Within OFR2, an iridium-on-platinum substitution (Ir_{Pt}) in hexagonal PtSn (1 in 16) (remark: doubtful) is found to have a density of states within about 0.4 eV of the Fermi level of 0.345 states/eV per atom.

Within optB88-vdW, trigonal barium disilicide (space group P-3m1, No. 164) is found to have a density of states within about 0.4 eV of the Fermi level of 0.229 states/eV per atom.

Within r2SCAN+rVV10, Sb6STe8 (space group Cm) is found to have a hole mass (harmonic mean over directions) of 0.169 m_e.

The (010) surface of CaLaAgSe3 (space group P21/m) (8.3 Å film) was studied in MACE-MPA-0 (machine-learned potential), where its surface energy equals 0.45 J/m2.

The (100) surface of WCo2Ni (space group I4/mmm) (3.6 Å film) was studied in r²SCAN, where its work function equals 4.92 eV.

AgCuZnGeTe4 (space group I-4) was studied in vdW-DF2, where its density of states within about 0.4 eV of the Fermi level equals 0.213 states/eV per atom.

Within r²SCAN, the (10-10) facet of Sc4Rh2CoPd (space group R-3m, No. 166) (3.9 Å film) is found to have a density of states within about 0.2 eV of the Fermi level of 0.706 states/eV per atom.

Hf3TaS2Te5Se (space group Pm, No. 6) was studied in LDA (remark: doubtful: it includes the strain energy of another functional's geometry), where its energy of mixing from Hf3TaS2Se6 and Hf3TaS2Te6 in the P2/m structure equals 7.168 meV/atom.

Within GGA-PBEsol, the (110) facet of Fe3Co3Ni (space group I4mm, No. 107) (5.2 Å film) is found to have a density of states within about 0.2 eV of the Fermi level of 1.154 states/eV per atom, a spin polarisation near the Fermi level of -63.96 % and a largest spin moment on one atom of 2.916 μB.

MgAg2TeSe4 (space group Imma, No. 74) was studied in GGA-PBEsol, where its formation energy equals -0.32 eV/atom.

Within r²SCAN, Ru2IrRhCo (space group C2/c) (remark: doubtful: it includes the strain energy of another functional's geometry) is found to have an energy of mixing from Ru2Rh2Co and Ru2Ir2Co in the Immm structure of -4.812 meV/atom.

Within r²SCAN, Pd substituting for Co in MnCo2CSn (space group P4/mmm) (1 in 12) (remark: doubtful) is found to have a substitution energy of 0.31 eV.

Sb substituting for Se (next to 5 Ba and 1 Ca) in Ba3CaSe4 (space group Cmmm) (1 in 16) was studied in WC, where its net spin moment of the cell equals 1 μB and its largest spin moment on one atom equals 0.647 μB.

Within MACE-MPA-0 (machine-learned potential), a neutral scandium vacancy defect (v_{Sc}) (12-fold site) in Sc8Se (space group P-62m, No. 189) (27-atom cell, Se-rich) is found to have a formation energy of 1.23 eV.

Zr4AgAu3Zn8 (space group Imm2, No. 44) was studied in HSEsol (remark: doubtful: it includes the strain energy of another functional's geometry), where its energy of mixing from ZrAuZn2 and ZrAgZn2 in the Cmcm structure equals 1.275 meV/atom.

The (11-20) facet of C40 tantalum digermanide (6.6 Å film) was studied in GGA-PBEsol, where its work function equals 4.26 eV.

The (110) facet of Nb6CP2 (space group C2/m, No. 12) (6.3 Å film) was studied in r²SCAN, where its work function equals 3.68 eV.

A sheet of NbSn3S8 (space group P2/m) (1 layer) was studied in PET-MAD-S 1.6 (machine-learned potential) (remark: doubtful: it includes the strain energy of another functional's geometry), where its formation energy equals -0.64 eV/atom.

Sc2Pd3Sn2 (space group R3m, No. 160) was studied in r²SCAN, where its density of states within about 0.4 eV of the Fermi level equals 0.566 states/eV per atom.

A neutral Au-on-Al antisite (8-fold site) in La3Au8Al3 (space group P-1) (28-atom cell) was studied in HSE, where its density of states within about 0.4 eV of the Fermi level equals 0.419 states/eV per atom.

The (11-20) facet of ordered InP0.75As0.25 (space group R3m, No. 160) (8.4 Å film) was studied in HSE12 (remark: doubtful: it includes the strain energy of another functional's geometry), where its surface energy equals 0.65 J/m2.

Experiment gives bulk Li2O (Fm-3m) a band gap of 8.0 eV. Within evGW0@r2SCAN, the (001) facet of lithium oxide (space group P4_2/mnm, No. 136) (9.2 Å film) (remark: doubtful) is found to have a calculated band gap of 6.08 eV.

Within GGA-PBEsol, the (010) facet of monoclinic wolframite-type copper tungstate (11.0 Å film) (remark: not the ground state) is found to have a work function of 7.44 eV.

Within HSE, the (100) facet of BaZnAl3 (space group I-4m2, No. 119) (6.7 Å film) is found to have a calculated band gap of 0.00 eV.

Within r²SCAN, MgLaSn2 (space group I-42m, No. 121) is found to have a density of states within about 0.4 eV of the Fermi level of 0.277 states/eV per atom.

A neutral O interstitial in Sc6AsP2Sb3 (space group C2/m) (36-atom cell) was studied in r²SCAN, where its density of states within about 0.4 eV of the Fermi level equals 0.229 states/eV per atom.

Within HSE, Ba2PtAuAl4 (space group Amm2, No. 38) (remark: doubtful: it includes the strain energy of another functional's geometry) is found to have a formation energy of -0.71 eV/atom.

The (110) surface of VGaO3 (space group Cmcm) (9.0 Å film) was studied in LDA+U (remark: not the ground state), where its electron affinity equals 4.73 eV.

Within r²SCAN, neutral hydrogen in an interstitial position (H_{i}) in O3-type sodium titanium disulfide (28-atom cell) is found to have a density of states within about 0.4 eV of the Fermi level of 0.519 states/eV per atom.

The (11-20) facet of manganese antimonate (space group P-31m, No. 162) (7.8 Å film) was studied in GGA-PBEsol, where its work function equals 5.80 eV.

Within optB86b-vdW, a gold-on-platinum substitution (Au_{Pt}) (site 2 of 5) in ordered TiPtGe0.6Si0.4 (space group R3m, No. 160) (20% Au) (remark: doubtful: the moment doesn't fit the electron count, so bands are partly filled on this k-mesh) is found to have a net spin moment of the cell of 0.781 μB and a largest spin moment on one atom of 0.539 μB.

A neutral nitrogen vacancy defect (v_{N}) (site 3 of 3) in Sc6N5 (space group C2/m, No. 12) (33-atom cell) was studied in r²SCAN, where its density of states within about 0.4 eV of the Fermi level equals 0.271 states/eV per atom.